DFT results

With PET-OMAD-S (machine-learned potential), we obtain for CuTlSe$_2$ (I$\bar{4}$2d, No. 122) a volume of 25 A^3/atom. In experiments on CuTlSe2 (I-42d), the volume is 24.81 Å³/atom (diffraction).

Calculations on TiNbRu$_2$ (Cmcm, No. 63) with GGA-PBEsol yield a volume of 15 A^3/atom.

With BEEF-vdW, we obtain for GeSO (Cm, No. 8) a volume of 17 A^3/atom.

Calculations on Na2InGaH4 (Amm2) with GGA-PBEsol yield a volume of 16 A^3/atom.